Relaxed structures from a DFT study of interstitial F in Bi2Se3 (R-3m)

They can include metastable forms and reference structures, such as a clean host or a free molecule. Learned potentials proposed many of the starting structures, and made any amorphous part.

A periodic cell (Bi20FSe30, charge -1), relaxed in r2SCAN+rVV10 with forces of up to 0.12 eV/Å left:
51
Lattice="-10.3616 3.5894 0 -4.1447 -4.7858 -9.76 -6.217 -5.9823 9.76" pbc="T T T"
Bi -8.288 -2.442 -7.927
Bi -12.416 -2.408 -7.837
Se -6.434 -3.715 -6.262
Se -14.525 -3.569 -6.326
Se -10.341 -3.615 -6.327
Se -12.17 -0.11 -6.192
F -4.144 -2.393 -4.887
Se -6.459 -1.09 -3.57
Se -14.578 -1.465 -3.513
Se -16.569 -4.837 -3.414
Se -12.413 -4.844 -3.445
Se -8.295 -4.826 -3.43
Se -10.385 -1.175 -3.435
Bi -4.173 -2.4 -2.527
Bi -18.661 -5.97 -1.884
Bi -14.464 -6.019 -1.871
Bi -10.352 -6.005 -1.868
Bi -12.442 -2.408 -1.922
Bi -8.32 -2.385 -1.911
Bi -6.265 -6.038 -1.836
Bi -10.358 1.245 -1.842
Se -6.126 -3.531 -0.128
Se -4.146 -0.072 -0.099
Se -12.502 0.02 -0.103
Se -16.592 -7.173 -0.012
Se -14.478 -3.603 -0.005
Se -10.381 -3.576 -0.002
Se -8.268 -0.007 0.003
Se -10.354 -10.701 0.088
Se -12.363 -7.202 0.093
Se -8.368 -7.236 0.118
Bi -8.234 -4.729 1.825
Bi -2.104 -1.214 1.835
Bi -16.54 -4.794 1.9
Bi -12.416 -4.776 1.911
Bi -14.51 -1.176 1.861
Bi -10.397 -1.161 1.864
Bi -6.199 -1.207 1.876
Bi -10.323 -8.37 2.547
Se -14.475 -6.009 3.426
Se -6.208 -5.941 3.423
Se -4.147 -2.41 3.435
Se -12.449 -2.342 3.433
Se -8.29 -2.339 3.405
Se -10.275 -5.707 3.509
Se -8.07 -7.06 6.253
Se -14.525 -3.561 6.32
Se -10.331 -3.609 6.319
Se -6.212 -3.574 6.317
Bi -12.445 -4.768 7.827
Bi -8.251 -4.774 7.916

A periodic cell (Bi20FSe30, charge +1), relaxed in r2SCAN+rVV10 with forces of up to 0.13 eV/Å left:
51
Lattice="-10.3616 3.5894 0 -4.1447 -4.7858 -9.76 -6.217 -5.9823 9.76" pbc="T T T"
Bi -12.561 -2.412 -7.897
Bi -8.307 -2.378 -7.851
Bi -6.394 -5.961 -7.328
Se -10.505 -3.563 -6.396
Se -12.414 0.01 -6.335
Se -6.215 -3.431 -6.184
Se -14.463 -3.602 -6.146
Se -10.301 -1.472 -3.704
Se -16.572 -4.809 -3.47
Se -8.285 -4.848 -3.494
Se -14.464 -1.185 -3.52
Se -6.21 -1.185 -3.489
Se -12.428 -4.776 -3.449
Bi -10.247 1.068 -2.412
Bi -12.381 -2.41 -2.03
Bi -8.255 -2.436 -1.957
Bi -4.128 -2.355 -1.981
Bi -14.496 -5.989 -1.854
Bi -10.341 -5.994 -1.898
Bi -6.169 -5.966 -1.947
Bi -18.624 -5.912 -1.91
Se -8.311 -0.042 -0.069
F -9.839 -9.891 -0.035
Se -16.581 -7.181 0.003
Se -12.45 -7.181 0.024
Se -8.242 -7.112 -0.016
Se -14.465 -3.551 -0.001
Se -10.344 -3.562 0.014
Se -6.179 -3.602 -0.029
Se -12.292 0.33 0.025
Se -11.031 2.451 0.006
Se -4.186 -0.032 0.066
Bi -10.305 -8.317 1.903
Bi -16.54 -4.798 1.888
Bi -12.43 -4.763 1.91
Bi -8.281 -4.739 1.896
Bi -6.308 -1.198 1.864
Bi -14.538 -1.165 2.033
Bi -10.363 -1.18 1.966
Se -10.328 -5.976 3.443
Se -14.498 -5.955 3.463
Se -6.175 -5.97 3.474
Se -12.415 -2.371 3.508
Se -8.345 -2.382 3.497
Se -4.437 -2.458 3.683
Se -8.312 -7.15 6.156
Se -14.367 -3.536 6.208
Se -6.266 -3.617 6.344
Se -10.252 -3.65 6.388
Bi -8.254 -4.868 7.915
Bi -12.398 -4.815 7.907

A periodic cell (Bi20FSe30, atomic moments summing to 0.7 μB), relaxed in r2SCAN+rVV10:
51
Lattice="-10.3616 3.5894 0 -4.1447 -4.7858 -9.76 -6.217 -5.9823 9.76" pbc="T T T"
Bi -8.289 -2.446 -7.912
Bi -12.418 -2.42 -7.831
Se -14.528 -3.576 -6.317
Se -10.339 -3.619 -6.307
Se -6.431 -3.727 -6.25
Se -12.174 -0.118 -6.19
F -4.142 -2.394 -4.886
Se -6.46 -1.084 -3.579
Se -12.385 -4.851 -3.457
Se -8.287 -4.831 -3.452
Se -14.549 -1.463 -3.534
Se -10.387 -1.175 -3.458
Se -16.56 -4.843 -3.428
Bi -4.164 -2.399 -2.546
Bi -18.656 -5.975 -1.892
Bi -14.454 -6.019 -1.881
Bi -10.343 -6.018 -1.872
Bi -6.251 -6.038 -1.852
Bi -12.435 -2.413 -1.928
Bi -8.32 -2.387 -1.932
Bi -10.352 1.252 -1.855
Se -6.168 -3.543 -0.125
Se -4.143 -0.058 -0.091
Se -12.514 0.008 -0.111
Se -16.578 -7.166 -0.005
Se -14.481 -3.603 -0.009
Se -10.377 -3.578 0.001
Se -8.28 -0.014 -0.001
Se -10.356 -10.714 0.082
Se -12.348 -7.188 0.101
Se -8.33 -7.221 0.117
Bi -8.247 -4.73 1.845
Bi -2.107 -1.221 1.839
Bi -16.539 -4.791 1.919
Bi -12.425 -4.765 1.917
Bi -14.519 -1.163 1.864
Bi -10.406 -1.163 1.873
Bi -6.205 -1.207 1.888
Bi -10.333 -8.372 2.566
Se -14.474 -6.004 3.447
Se -6.214 -5.941 3.443
Se -12.475 -2.327 3.449
Se -8.307 -2.336 3.424
Se -10.31 -5.71 3.525
Se -4.149 -2.415 3.453
Se -8.074 -7.047 6.245
Se -14.521 -3.562 6.297
Se -10.339 -3.605 6.305
Se -6.199 -3.569 6.298
Bi -12.444 -4.763 7.822
Bi -8.247 -4.76 7.91

A periodic cell (Bi20FSe30, charge +1), relaxed in r2SCAN+rVV10 with forces of up to 0.23 eV/Å left:
51
Lattice="-10.3616 3.5894 0 -4.1447 -4.7858 -9.76 -6.217 -5.9823 9.76" pbc="T T T"
Bi -12.4 -2.388 -7.855
Bi -8.252 -2.347 -7.856
Se -10.336 -3.589 -6.352
Se -14.494 -3.567 -6.266
Se -6.214 -3.589 -6.307
Se -12.455 -0.011 -6.307
Se -8.3 -4.772 -3.514
Se -16.577 -4.75 -3.5
Se -12.415 -4.729 -3.485
Se -14.501 -1.185 -3.493
Se -10.394 -1.219 -3.519
Se -6.265 -1.249 -3.494
Bi -10.426 1.199 -1.991
Bi -18.603 -5.948 -1.931
Bi -14.485 -5.882 -1.946
Bi -10.355 -5.918 -1.903
Bi -6.225 -5.919 -1.948
Bi -12.421 -2.353 -1.905
Bi -8.332 -2.411 -1.938
Bi -4.157 -2.403 -1.932
Se -8.195 0.106 -0.173
Se -6.238 -3.555 -0.05
Se -4.05 0.09 -0.12
Se -16.571 -7.163 -0.024
Se -12.434 -7.148 -0.033
Se -14.533 -3.613 -0.016
Se -10.376 -3.56 0.045
Se -12.377 -0.024 0.048
Se -8.292 -7.04 0.078
Bi -5.989 -1.039 1.628
Bi -10.382 -8.415 1.879
Bi -16.611 -4.782 1.912
Bi -12.497 -4.798 1.898
Bi -2.023 -1.219 1.904
Bi -14.601 -1.145 1.881
Bi -8.413 -4.792 2.136
Bi -10.453 -1.336 2.232
F -7.996 -1.849 2.285
Se -4.183 -2.336 3.406
Se -10.451 -6.089 3.482
Se -14.526 -5.973 3.478
Se -6.244 -5.967 3.493
Se -12.654 -2.384 3.515
Se -8.977 -2.74 4.279
Se -10.285 -3.541 6.098
Se -8.298 -7.162 6.224
Se -14.565 -3.551 6.25
Se -6.121 -3.535 6.25
Bi -8.153 -4.758 7.746
Bi -12.606 -4.845 7.793
Se -6.23 -5.983 9.685

A periodic cell (Bi20FSe30, charge +1), relaxed in r2SCAN+rVV10 with forces of up to 0.19 eV/Å left:
51
Lattice="-10.3616 3.5894 0 -4.1447 -4.7858 -9.76 -6.217 -5.9823 9.76" pbc="T T T"
Se -4.272 -4.869 -9.593
Bi -12.401 -2.4 -7.778
Bi -8.296 -2.402 -7.823
Se -14.482 -3.622 -6.267
Se -6.197 -3.544 -6.263
Se -10.381 -3.603 -6.234
Se -12.431 0.008 -6.243
Se -16.381 -4.796 -3.509
Se -12.432 -4.789 -3.499
Se -8.227 -4.672 -3.484
Se -14.534 -1.217 -3.47
Se -10.38 -1.175 -3.457
Se -6.253 -1.196 -3.454
Bi -18.568 -5.858 -2.233
Bi -10.262 -5.953 -2.146
Bi -14.43 -6.04 -1.88
Bi -6.194 -5.981 -1.881
Bi -12.433 -2.389 -1.911
Bi -4.22 -2.447 -1.914
Bi -8.307 -2.337 -1.876
Bi -10.441 1.203 -1.92
Se -16.657 -7.155 -0.054
Se -10.397 -3.713 -0.076
Se -12.422 -7.239 0.02
Se -8.314 -7.22 -0.033
Se -14.514 -3.55 0.029
Se -6.265 -3.632 0.043
Se -12.47 -0.01 0.018
Se -4.288 -0.1 0.115
Se -8.31 0 0.072
Bi -8.324 -4.851 1.902
Bi -16.62 -4.828 1.907
Bi -10.436 -1.232 1.921
Bi -1.924 -1.125 1.948
Bi -10.342 -8.347 1.956
Bi -12.455 -4.856 1.953
Bi -14.56 -1.293 1.951
Bi -6.379 -1.224 2.005
Se -14.536 -6.009 3.488
Se -10.391 -5.988 3.522
Se -6.271 -6.043 3.484
Se -12.464 -2.437 3.489
Se -8.42 -2.45 3.499
Se -4.237 -2.413 3.666
Se -5.542 -3.237 5.481
Se -8.378 -7.2 6.344
Se -14.54 -3.609 6.253
Se -10.364 -3.627 6.334
F -6.569 -4.413 7.274
Bi -12.513 -4.764 7.846
Bi -8.563 -4.955 8.1

A periodic cell (Bi20FSe30, atomic moments summing to 0.7 μB), relaxed in r2SCAN+rVV10 with forces of up to 0.16 eV/Å left:
51
Lattice="-10.3616 3.5894 0 -4.1447 -4.7858 -9.76 -6.217 -5.9823 9.76" pbc="T T T"
Bi -12.46 -2.45 -7.835
Bi -8.302 -2.467 -7.779
Se -12.451 -0.052 -6.272
Se -14.498 -3.585 -6.234
Se -10.386 -3.628 -6.234
Se -6.224 -3.643 -6.244
Se -16.571 -4.832 -3.456
Se -10.385 -1.232 -3.498
Se -12.429 -4.806 -3.44
Se -8.316 -4.812 -3.437
Se -6.187 -1.279 -3.383
Se -14.527 -1.178 -3.379
Bi -10.394 1.291 -2.157
F -2.464 -1.588 -2.017
Bi -6.263 -6.053 -1.905
Bi -18.62 -6.008 -1.869
Bi -14.479 -6.031 -1.902
Bi -10.375 -5.967 -1.85
Bi -12.46 -2.396 -1.882
Bi -8.359 -2.386 -1.892
Bi -4.397 -2.565 -1.556
Se -12.454 -7.289 -0.014
Se -16.565 -7.182 0.029
Se -8.297 -7.234 0.042
Se -14.508 -3.625 0.005
Se -8.34 -0.014 0
Se -10.346 3.554 -0.014
Se -6.378 -3.708 0.137
Se -10.368 -3.599 0.088
Se -12.426 -0.115 0.128
Se -4.193 -0.046 0.132
Bi -10.392 -8.453 1.931
Bi -12.475 -4.861 1.942
Bi -2.064 -1.238 1.92
Bi -16.59 -4.858 1.956
Bi -14.418 -1.222 1.956
Bi -10.36 -1.239 2.015
Bi -6.241 -1.219 1.988
Bi -8.396 -4.832 2.052
Se -10.466 -6.067 3.539
Se -14.514 -6.02 3.522
Se -12.433 -2.456 3.53
Se -4.107 -2.404 3.489
Se -6.196 -6.002 3.554
Se -8.315 -2.456 3.58
Se -7.623 -6.838 5.576
Se -14.36 -3.651 6.308
Se -10.362 -3.649 6.285
Se -6.15 -3.506 6.307
Bi -8.194 -4.876 7.599
Bi -12.393 -4.86 7.909

A periodic cell (Bi20FSe30, atomic moments summing to 0.7 μB), relaxed in r2SCAN+rVV10 with forces of up to 0.16 eV/Å left:
51
Lattice="-10.3616 3.5894 0 -4.1447 -4.7858 -9.76 -6.217 -5.9823 9.76" pbc="T T T"
Se -4.149 -4.729 -9.621
Bi -8.301 -2.451 -7.899
Bi -12.44 -2.375 -7.822
Se -10.327 -3.589 -6.289
Se -6.251 -3.569 -6.258
Se -12.418 0.02 -6.257
Se -14.495 -3.541 -6.236
Se -8.283 -4.77 -3.458
Se -12.466 -4.745 -3.451
Se -10.407 -1.299 -3.463
Se -6.12 -1.341 -3.462
Se -14.485 -1.213 -3.468
Se -16.613 -4.792 -3.443
Bi -10.241 1.237 -2.165
Bi -14.544 -5.996 -1.887
Bi -6.202 -5.956 -1.917
Bi -10.416 -5.857 -1.906
Bi -12.445 -2.376 -1.867
Bi -8.274 -2.386 -1.896
Bi -4.068 -2.444 -1.885
Bi -18.75 -5.742 -1.782
Se -16.612 -7.188 -0.031
Se -12.418 -7.183 0.001
Se -14.523 -3.61 0.022
Se -6.216 -3.6 0.022
Se -12.312 0.043 0.007
Se -8.263 0.037 -0.01
Se -4.1 0.013 -0.027
Se -8.285 -7.131 0.064
Se -10.327 -3.526 0.081
Bi -16.577 -4.774 1.924
Bi -12.368 -4.739 1.935
Bi -14.466 -1.173 1.93
Bi -6.2 -1.177 1.915
Bi -2.052 -1.182 1.949
Bi -10.318 -1.129 1.936
Bi -10.38 -8.381 1.99
Bi -8.242 -4.725 2.03
Se -14.465 -6.021 3.48
Se -6.154 -5.967 3.513
Se -10.35 -5.903 3.525
Se -4.145 -2.389 3.49
Se -12.39 -2.338 3.486
Se -8.236 -2.331 3.526
Se -14.313 -4.404 5.702
Se -8.342 -7.232 6.249
Se -10.306 -3.612 6.279
Se -6.213 -3.372 6.315
F -15.831 -2.57 6.951
Bi -12.408 -4.879 7.699
Bi -8.22 -4.78 7.803

A periodic cell (Bi20FSe30, charge -1), relaxed in r2SCAN+rVV10:
51
Lattice="-10.3616 3.5894 0 -4.1447 -4.7858 -9.76 -6.217 -5.9823 9.76" pbc="T T T"
Bi -12.419 -2.476 -7.859
Bi -8.285 -2.38 -7.833
Se -14.494 -3.619 -6.299
Se -10.352 -3.623 -6.302
Se -6.203 -3.578 -6.277
Se -12.424 -0.279 -6.22
Se -16.551 -4.82 -3.477
Se -12.47 -4.775 -3.451
Se -8.339 -4.81 -3.501
Se -14.485 -1.191 -3.449
Se -10.387 -1.216 -3.449
Se -6.211 -1.209 -3.447
Bi -18.641 -5.969 -1.929
Bi -14.499 -5.969 -1.873
Bi -10.356 -5.997 -1.921
Bi -6.247 -5.995 -1.938
Bi -12.447 -2.404 -1.886
Bi -8.306 -2.421 -1.918
Bi -4.165 -2.406 -1.888
Bi -10.352 1.208 -1.918
Se -8.302 -7.18 -0.122
Se -10.325 -10.719 0.018
Se -16.581 -7.137 0.037
Se -14.622 -3.565 -0.004
Se -10.335 -3.642 0.026
Se -6.266 -3.636 0.015
Se -8.272 -0.072 -0.042
Se -12.351 0.042 -0.028
Se -4.135 0.003 0.033
Se -12.4 -7.198 0.056
Bi -12.523 -4.745 1.903
Bi -10.331 -1.237 1.911
Bi -6.203 -1.235 1.915
Bi -2.021 -1.165 1.916
Bi -14.446 -1.13 1.884
Bi -10.276 -8.325 2.085
Bi -8.3 -4.895 2.085
Bi -16.677 -4.732 2.078
F -8.292 -7.162 2.865
Se -14.536 -5.957 3.491
Se -5.955 -5.815 3.535
Se -8.271 -2.391 3.487
Se -4.098 -2.354 3.464
Se -12.42 -2.345 3.452
Se -10.629 -5.83 3.552
Se -8.312 -7.193 6.319
Se -14.469 -3.622 6.28
Se -10.348 -3.586 6.331
Se -6.24 -3.621 6.284
Bi -12.437 -4.772 7.859
Bi -8.279 -4.785 7.876

A periodic cell (Bi20FSe30, atomic moments summing to 0.7 μB), relaxed in r2SCAN+rVV10 with forces of up to 0.15 eV/Å left:
51
Lattice="-10.3616 3.5894 0 -4.1447 -4.7858 -9.76 -6.217 -5.9823 9.76" pbc="T T T"
Bi -12.421 -2.417 -7.86
Bi -8.264 -2.344 -7.832
Se -10.353 -3.624 -6.352
Se -6.207 -3.581 -6.299
Se -12.458 -0.011 -6.31
Se -14.499 -3.577 -6.243
Se -16.583 -4.757 -3.498
Se -12.438 -4.757 -3.474
Se -8.298 -4.759 -3.497
Se -14.502 -1.182 -3.491
Se -10.393 -1.216 -3.507
Se -6.271 -1.203 -3.465
Bi -6.227 -5.929 -1.95
Bi -4.145 -2.391 -1.953
Bi -10.391 1.216 -1.987
Bi -18.627 -5.931 -1.925
Bi -14.513 -5.931 -1.935
Bi -10.354 -5.927 -1.91
Bi -12.419 -2.36 -1.899
Bi -8.32 -2.376 -1.907
Se -6.212 -3.56 -0.09
Se -8.322 0.089 -0.111
Se -3.993 0.104 -0.12
Se -16.594 -7.164 0.018
Se -12.448 -7.139 -0.02
Se -8.294 -7.089 0.044
Se -14.532 -3.606 -0.01
Se -10.389 -3.576 0.042
Se -12.416 -0.009 0.025
Bi -5.98 -1.035 1.574
Bi -10.369 -8.413 1.869
Bi -16.619 -4.766 1.921
Bi -12.481 -4.776 1.897
Bi -2.017 -1.224 1.916
Bi -14.576 -1.143 1.871
F -7.9 -1.951 2.129
Bi -8.4 -4.727 2.177
Bi -10.354 -1.313 2.193
Se -4.196 -2.329 3.394
Se -10.445 -6.092 3.473
Se -14.531 -5.962 3.484
Se -6.237 -5.959 3.498
Se -12.613 -2.344 3.479
Se -8.99 -2.777 4.21
Se -8.299 -7.145 6.209
Se -10.405 -3.592 6.227
Se -6.132 -3.528 6.243
Se -14.528 -3.555 6.256
Bi -8.205 -4.762 7.735
Bi -12.539 -4.784 7.832
Se -6.231 -5.989 9.693

A periodic cell (Bi20FSe30, charge +1), relaxed in r2SCAN+rVV10 with forces of up to 0.13 eV/Å left:
51
Lattice="-10.3616 3.5894 0 -4.1447 -4.7858 -9.76 -6.217 -5.9823 9.76" pbc="T T T"
Bi -12.559 -2.339 -7.922
F -5.837 -3.346 -7.607
Bi -8.441 -2.518 -7.573
Se -12.505 0.055 -6.388
Se -14.562 -3.56 -6.314
Se -10.595 -3.572 -6.274
Se -6.928 -3.944 -5.534
Se -8.23 -4.712 -3.696
Se -16.602 -4.757 -3.589
Se -12.505 -4.754 -3.538
Se -10.391 -1.168 -3.545
Se -14.437 -1.138 -3.545
Se -6.227 -1.138 -3.516
Bi -6.104 -5.96 -2.062
Bi -18.695 -5.996 -1.985
Bi -14.598 -5.969 -2.033
Bi -10.558 -6.044 -1.985
Bi -12.415 -2.349 -1.961
Bi -8.299 -2.283 -1.987
Bi -10.395 1.257 -1.996
Bi -4.16 -2.33 -1.936
Se -12.373 -7.084 -0.195
Se -8.215 -7.092 -0.156
Se -14.548 -3.592 -0.117
Se -10.386 -3.578 -0.056
Se -6.253 -3.553 -0.059
Se -8.346 -0.019 -0.054
Se -16.535 -7.206 0.023
Se -4.193 0.02 0.005
Se -12.459 0.132 0.028
Bi -10.167 -8.232 1.589
Bi -14.55 -1.235 1.838
Bi -16.566 -4.798 1.869
Bi -12.434 -4.774 1.87
Bi -8.292 -4.751 1.87
Bi -10.425 -1.184 1.877
Bi -6.31 -1.224 1.857
Bi -2.235 -1.171 2.098
Se -10.39 -5.996 3.377
Se -6.242 -5.977 3.415
Se -4.267 -2.505 3.439
Se -12.478 -2.396 3.424
Se -8.344 -2.39 3.438
Se -14.535 -5.959 3.461
Se -8.333 -7.167 6.21
Se -14.522 -3.583 6.221
Se -10.418 -3.611 6.21
Se -6.295 -3.639 6.238
Bi -8.364 -4.812 7.793
Bi -12.447 -4.744 7.822
Se -6.219 -5.956 9.632

A periodic cell (Bi20FSe30, charge +1), relaxed in r2SCAN+rVV10 with forces of up to 0.15 eV/Å left:
51
Lattice="-10.3616 3.5894 0 -4.1447 -4.7858 -9.76 -6.217 -5.9823 9.76" pbc="T T T"
Bi -12.124 -2.261 -8.088
Bi -8.174 -2.42 -7.85
F -14.101 -3.006 -7.418
Se -10.32 -3.566 -6.338
Se -6.142 -3.587 -6.269
Se -12.355 -0.003 -6.336
Se -15.142 -3.95 -5.499
Se -16.448 -4.761 -3.677
Se -8.239 -4.755 -3.495
Se -12.28 -4.743 -3.508
Se -14.434 -1.155 -3.479
Se -10.318 -1.211 -3.527
Se -6.156 -1.184 -3.493
Bi -14.324 -5.976 -2.019
Bi -6.149 -5.901 -1.959
Bi -8.242 -2.332 -1.959
Bi -18.759 -6.046 -1.944
Bi -10.271 -5.959 -1.925
Bi -4.076 -2.363 -1.909
Bi -12.374 -2.348 -1.905
Bi -10.358 1.154 -1.948
Se -12.392 -7.192 -0.08
Se -16.402 -7.094 -0.116
Se -8.221 -7.177 -0.016
Se -14.449 -3.574 -0.036
Se -6.183 -3.638 -0.03
Se -12.392 0.024 0.025
Se -8.261 0.04 -0.037
Se -10.298 -3.473 0.069
Se -4.025 -0.041 0.063
Bi -10.26 -8.386 1.908
Bi -16.487 -4.757 1.919
Bi -12.383 -4.849 1.865
Bi -8.266 -4.8 1.901
Bi -14.506 -1.225 1.875
Bi -6.268 -1.159 1.865
Bi -10.438 -1.21 2.144
Bi -2.149 -1.341 2.212
Se -14.435 -5.987 3.453
Se -10.313 -6.007 3.45
Se -6.167 -5.975 3.466
Se -12.464 -2.524 3.472
Se -8.265 -2.391 3.485
Se -4.32 -2.396 3.502
Se -8.264 -7.203 6.242
Se -10.314 -3.592 6.218
Se -14.498 -3.641 6.273
Se -6.212 -3.569 6.261
Bi -12.403 -4.792 7.82
Bi -8.299 -4.786 7.776
Se -16.417 -2.316 9.59

A periodic cell (Bi20FSe30, atomic moments summing to 0.7 μB), relaxed in r2SCAN+rVV10 with forces of up to 0.18 eV/Å left:
51
Lattice="-10.3616 3.5894 0 -4.1447 -4.7858 -9.76 -6.217 -5.9823 9.76" pbc="T T T"
Bi -12.43 -2.373 -7.834
Bi -8.29 -2.376 -7.834
Se -10.37 -3.575 -6.272
Se -6.232 -3.526 -6.251
Se -12.418 0.019 -6.297
Se -14.469 -3.482 -6.209
Se -16.554 -4.8 -3.495
Se -14.553 -1.162 -3.455
Se -10.362 -1.186 -3.46
Se -6.196 -1.216 -3.46
Se -8.34 -4.784 -3.438
Se -12.442 -4.634 -3.43
F -11.23 -7.44 -2.751
Bi -18.676 -6.066 -2.105
Bi -14.473 -5.97 -1.935
Bi -6.269 -5.996 -1.901
Bi -8.279 -2.355 -1.906
Bi -4.175 -2.395 -1.85
Bi -12.499 -2.292 -1.912
Bi -10.345 1.183 -1.888
Bi -10.439 -5.682 -1.706
Se -16.594 -7.172 -0.059
Se -10.348 -10.734 -0.012
Se -8.345 -7.175 -0.034
Se -14.503 -3.578 -0.005
Se -6.253 -3.613 0.034
Se -8.282 0.009 0.022
Se -4.021 0.039 -0.01
Se -12.459 -7.112 0.107
Se -10.371 -3.44 0.131
Se -12.404 0.049 0.083
Bi -16.607 -4.862 1.836
Bi -10.382 -8.348 1.923
Bi -8.312 -4.767 1.927
Bi -14.446 -1.158 1.934
Bi -6.182 -1.176 1.938
Bi -2.043 -1.133 1.943
Bi -12.464 -4.781 1.983
Bi -10.322 -1.118 2.065
Se -6.191 -6.061 3.441
Se -14.559 -5.968 3.483
Se -10.368 -5.962 3.507
Se -8.219 -2.366 3.531
Se -4.115 -2.351 3.496
Se -12.431 -2.317 3.539
Se -6.1 -4.514 5.621
Se -10.357 -3.607 6.248
Se -8.361 -7.306 6.309
Se -14.411 -3.739 6.296
Bi -8.164 -4.806 7.605
Bi -12.342 -4.817 7.865

A periodic cell (Bi20FSe30, atomic moments summing to 0.7 μB), relaxed in r2SCAN+rVV10 with forces of up to 0.18 eV/Å left:
51
Lattice="-10.3616 3.5894 0 -4.1447 -4.7858 -9.76 -6.217 -5.9823 9.76" pbc="T T T"
Bi -12.448 -2.356 -7.81
Bi -8.242 -2.341 -7.848
Se -10.338 -3.668 -6.3
Se -14.533 -3.558 -6.27
Se -6.231 -3.52 -6.233
Se -12.388 0.097 -6.228
Se -10.383 -2.068 -4.22
Se -12.522 -4.883 -3.453
Se -8.217 -4.925 -3.491
Se -16.572 -4.783 -3.467
Se -14.517 -1.185 -3.522
Se -6.226 -1.167 -3.519
F -10.201 -0.522 -2.321
Bi -12.35 -2.419 -2.163
Bi -8.409 -2.427 -2.22
Bi -14.554 -5.978 -1.858
Bi -10.352 -5.981 -1.894
Bi -6.155 -5.973 -1.899
Bi -18.643 -5.904 -1.92
Bi -4.155 -2.361 -1.938
Bi -10.385 1.53 -1.619
Se -6.276 -3.559 -0.084
Se -16.626 -7.174 0.045
Se -12.429 -7.142 0.045
Se -8.297 -7.138 0.019
Se -14.396 -3.54 -0.046
Se -10.36 -3.531 -0.044
Se -4.141 0.031 -0.02
Se -12.466 0.083 0.023
Se -8.284 0.098 0.068
Se -10.357 -10.555 0.16
Bi -6.236 -1.253 1.824
Bi -16.562 -4.734 1.945
Bi -12.405 -4.707 1.925
Bi -8.301 -4.741 1.902
Bi -14.511 -1.16 1.891
Bi -10.377 -1.144 1.893
Bi -2.111 -1.171 1.974
Bi -10.34 -8.262 2.07
Se -8.293 -2.346 3.429
Se -14.486 -5.918 3.472
Se -6.218 -5.913 3.464
Se -10.333 -5.831 3.548
Se -4.183 -2.388 3.464
Se -12.458 -2.322 3.475
Se -8.27 -7.141 6.324
Se -10.414 -3.555 6.298
Se -6.23 -3.56 6.289
Se -14.562 -3.556 6.351
Bi -8.355 -4.717 7.817
Bi -12.493 -4.775 7.855

A periodic cell (Bi20FSe30, charge -1), relaxed in r2SCAN+rVV10 with forces of up to 0.12 eV/Å left:
51
Lattice="-10.3616 3.5894 0 -4.1447 -4.7858 -9.76 -6.217 -5.9823 9.76" pbc="T T T"
Bi -8.312 -2.481 -7.899
Bi -12.423 -2.36 -7.886
Se -14.494 -3.551 -6.335
Se -10.393 -3.619 -6.342
Se -6.239 -3.623 -6.342
Se -12.46 0.014 -6.315
Se -16.635 -4.819 -3.517
Se -12.452 -4.823 -3.518
Se -8.362 -4.773 -3.492
Se -14.588 -1.224 -3.545
Se -10.389 -1.191 -3.492
Se -6.274 -1.212 -3.491
Bi -14.535 -5.975 -1.969
Bi -6.248 -5.995 -1.967
Bi -12.506 -2.409 -1.974
Bi -4.196 -2.425 -1.955
Bi -18.68 -5.98 -1.925
Bi -10.395 -5.971 -1.919
Bi -8.338 -2.398 -1.935
Bi -10.417 1.181 -1.927
Se -14.561 -3.592 -0.157
Se -4.167 -0.076 -0.083
Se -8.239 0.042 -0.071
Se -8.292 -7.196 0.007
Se -16.581 -7.132 -0.023
Se -12.473 -7.139 -0.005
Se -10.516 -3.567 -0.05
Se -6.227 -3.64 -0.02
Se -12.526 -0.049 -0.023
Se -0.028 0.001 -0.012
Bi -10.336 -1.132 1.845
Bi -10.394 -8.358 1.883
Bi -8.417 -4.742 1.855
Bi -6.223 -1.239 1.868
Bi -2.095 -1.236 1.879
Bi -16.53 -4.735 2.047
Bi -12.574 -4.736 2.031
Bi -14.553 -1.312 2.045
F -14.547 -3.571 2.841
Se -10.426 -5.953 3.442
Se -4.165 -2.396 3.446
Se -8.312 -2.346 3.414
Se -14.539 -6.266 3.498
Se -6.533 -5.83 3.505
Se -12.204 -2.233 3.491
Se -10.358 -3.626 6.238
Se -8.319 -7.195 6.272
Se -14.567 -3.605 6.285
Se -6.246 -3.59 6.284
Bi -12.46 -4.774 7.804
Bi -8.326 -4.778 7.814

A periodic cell (Bi20FSe30, charge -1), relaxed in r2SCAN+rVV10 with forces of up to 0.11 eV/Å left:
51
Lattice="-10.3616 3.5894 0 -4.1447 -4.7858 -9.76 -6.217 -5.9823 9.76" pbc="T T T"
Se -14.411 -1.191 -9.655
Bi -8.231 -2.382 -7.831
Bi -12.383 -2.367 -7.395
Se -14.654 -3.675 -6.261
Se -6.184 -3.586 -6.311
Se -10.146 -3.656 -6.208
Se -12.342 0.234 -6.244
F -12.417 -2.371 -4.837
Se -4.394 -4.641 -3.558
Se -12.481 -5.06 -3.512
Se -10.093 -1.037 -3.506
Se -16.559 -4.794 -3.427
Se -8.291 -4.739 -3.425
Se -6.206 -1.151 -3.441
Bi -12.44 -2.375 -2.621
Bi -18.619 -5.977 -1.869
Bi -10.353 -5.975 -1.896
Bi -6.228 -5.951 -1.886
Bi -4.136 -2.354 -1.913
Bi -14.523 -6.006 -1.828
Bi -8.262 -2.337 -1.843
Bi -10.302 1.238 -1.84
Se -10.385 -3.558 -0.075
Se -14.411 -3.517 -0.101
Se -12.41 -0.032 -0.07
Se -12.388 -7.174 0.007
Se -8.288 -7.151 0.02
Se -6.173 -3.579 0.022
Se -4.135 0.031 0.003
Se -16.633 -7.204 0.119
Se -8.256 0.093 0.104
Bi -10.321 -8.344 1.948
Bi -16.505 -4.704 1.864
Bi -12.41 -4.742 1.873
Bi -8.309 -4.735 1.882
Bi -14.471 -1.193 1.902
Bi -10.377 -1.196 1.858
Bi -6.176 -1.196 1.948
Bi -2.046 -1.237 1.858
Se -14.457 -5.919 3.441
Se -6.19 -5.913 3.448
Se -8.29 -2.366 3.449
Se -10.358 -5.908 3.47
Se -12.411 -2.392 3.469
Se -4.099 -2.399 3.47
Se -8.244 -7.171 6.322
Se -10.333 -3.616 6.342
Se -6.168 -3.613 6.314
Se -14.475 -3.543 6.309
Bi -12.423 -4.753 7.881
Bi -8.233 -4.787 7.882
